Formula; Space group; Case; Method; Remark; Result; lab value
BaMg2Sb2; P-3m1, No. 164; -; DFT-PBE; -; cell volume per atom 33.1 Å³ per atom; volume 31.92 Å³/atom (diffraction)
RuCo; Pm-3m, No. 221; -; DFT-PBE; without LO-TO splitting; maximum zone-center phonon frequency (no LO-TO splitting) 208 cm-1; -
Co3Pt2Ni3; P-4m2, No. 115; +2% (001) biaxial strain; DFT-PBEsol; -; lattice strain perpendicular to the (001) planes -2.252 %; -
HfSiO4; C2221, No. 20; in the GeSiO4 lattice; HSE06@PBE; -; calculated band gap 6.63 eV; unstrained HfSiO4 (amorphous): band gap 6.0 eV